Simulation summary

InNi2La [P63/mmc, hexagonal], Ba_La center, site fraction 1/8 | r2SCAN+SOC | density of electronic states g(E) within roughly 0.4 eV on either side of the Fermi level 0.697 states/eV per atom
Mo4Ta3(0001) slab [R-3m, rhombohedral], 13.0-Å-thick slab | DFT (PBEsol) | density of electronic states g(E) within roughly 0.2 eV on either side of the Fermi level 0.755 states/eV per atom
Rb2Cu2TiS4 [P42/mcm], Zn substituting for Cu, 1 in 8 | CAM-B3LYP (remark: doubtful) | computed widest band gap in the vicinity of the Fermi level 2.236 eV [experiment: undoped Rb2Cu2TiS4 (P42/mcm): optical gap 2.19 eV (at an unstated temperature, from optical measurements)]
MgAl2Se4 [P-42m], P substituting for Se, 1 in 16 | AM05 (remark: doubtful) | computed widest band gap in the vicinity of the Fermi level 1.228 eV
ScZr2Al3 [Imma] | r2SCAN+SOC | density of electronic states g(E) within roughly 0.4 eV on either side of the Fermi level 0.703 states/eV per atom
IrBaP(0 0 1) slab [Cmce, orthorhombic], 3.8-Å-thick slab | PET-MAD-S 1.6 (machine-learned potential) | E_surf 1.37 J/m^2
Co2CaSi2(1 0 0) slab [I4/mmm, tetragonal], 7.7-Å-thick slab | r2SCAN meta-GGA | electron work function 4.10 eV
CdPo [F-43m, cubic], Li_Cd center, site fraction 1/16 | r2SCAN meta-GGA | a-axis length 6.722 Å | average distance from the impurity site to the 4 nearest atoms 2.807 Å | change in average atomic volume -1.331 %
BaCuSb [P63/mmc] | HSE06 hybrid DFT | computed band gap E_g 0.19 eV
CdCaCs2I6 [P-3m1, trigonal] | PBEsol+D3(BJ) | computed band gap E_g 2.31 eV
FeLiC2O6 [R-3, rhombohedral], N_O center, site fraction 1/24 | SOGGA (remark: not the ground state) | cell spin magnetic moment 19 Bohr magnetons | maximum atom-resolved spin moment 4.029 Bohr magnetons
Zn4Cu4Au [I4/mmm, tetragonal] | r2SCAN meta-GGA | a-axis length 7.949 Å | lattice parameter c 3.738 Å | ρ_calc 10.02 g/cm³ | mean distance to the closest neighbouring atom 2.555 Å | average nearest-neighbor distance around Zn (CN = 12) 2.659 Å